Formula  Space group  Theory  Result  measured
C22H14N2  P-1, triclinic  r2SCAN+rVV10 shifted to the HSE06 gap  computed absorption onset relative to the band gap 0.16 eV; direct absorption onset at α = 10 μm⁻¹ 3.94 eV; α at 589 nm (direct transitions only) 0.00 per μm; ideal solar cell efficiency η (thickness L = 0.5 μm, direct absorption) 1.2 %  -
scandium nickel germanide (Sc3Ni2Ge3)  Cmcm, orthorhombic  DFT (r2SCAN)  computed energy gap 0.00 eV  -
Bi2O2(SO3)  P1  DFT (r2SCAN)  K_0 49 GPa  -
Ca2Ru3CuGe4  P-4m2  DFT (r2SCAN)  formation energy -0.48 eV per atom  -
barium platinum plutonium oxide (Ba2PtPuO6)  C2/m, monoclinic  r2SCAN shifted to the HSE06 gap  refractive index along the b axis at 589 nm 2.23; refractive index at 589 nm for light polarized at 12° to a 2.32; RI at 589 nm (12° from the c axis) 2.86  -
Mg2IrGa3 intermetallic  P6_3/mmc, hexagonal  DFT (r2SCAN)  Ir 5d contribution to N(E_F) in states per eV per Ir atom 0.48; Ga 4s contribution to N(E_F) in states per eV per Ga atom 0.055; Ga 4p contribution to N(E_F) in states per eV per Ga atom 0.37  -
strontium zinc oxide (Sr2ZnO3)  C2/c, monoclinic  DFT (r2SCAN)  elastic tensor component C11 98.5 GPa; elastic tensor component C12 63.0 GPa; elastic tensor component C13 66.9 GPa; elastic tensor component C22 202 GPa; elastic tensor component C23 65.0 GPa; elastic tensor component C33 181 GPa  -
CuInAl intermetallic  P4/nmm, tetragonal  DFT (r2SCAN)  Cu 3d contribution to N(E_F) in states per eV per Cu atom 0.061; In 5s contribution to N(E_F) in states per eV per In atom 0.060; In 5p contribution to N(E_F) in states per eV per In atom 0.30; Al 3p contribution to N(E_F) in states per eV per Al atom 0.29  -
Zr5IrZn4 intermetallic  P4/mmm, tetragonal  DFT (r2SCAN)  mean Bader basin volume V_Bader of Zr 15.9 Å3; mean Bader basin volume V_Bader of Ir 24.3 Å3; mean Bader basin volume V_Bader of Zn 19.7 Å3  -
M-type GdTaO4  C2/c  DFT (r2SCAN)  critical temperature for antiferromagnetic order 2.2 K; mean-field estimate of the ordering temperature 3.8 K; Curie–Weiss temperature -4.1 K; magnon band width 0.27 meV; maximum spin wave speed c_max 0.11 km s⁻¹; lowest spin-wave speed c_min 0.07 km s⁻¹  Curie-Weiss temperature -2.77 K (fitted from 50 to 300 K, by magnetic susceptibility, on a polycrystal)
BaIn2TiF8  P2/m  r2SCAN+U  theoretical density 4.27 g/cm3  -
calcium iridium phosphide (CaIrP)  Pmc2_1, orthorhombic  DFT (r2SCAN)  density of states at the Fermi level with spin-orbit coupling 0.52 per eV per atom; cohesive energy E_c including the spin-orbit interaction 5.01 eV per atom  -
LaPt4In4 intermetallic  P6_3/mmc, hexagonal  DFT (r2SCAN)  formation energy -0.78 eV per atom  -
CaMnRh intermetallic  P4/nmm, tetragonal  DFT (r2SCAN)  formation energy -0.36 eV per atom  -
Sc3ZrRh  C2/m  DFT (r2SCAN)  average Sc Bader charge 1.16 e; average Zr Bader charge -0.94 e; average Rh Bader charge -2.44 e  -
MnNiCu14  Amm2  DFT (r2SCAN)  N(E_F) 0.30 per eV per atom  -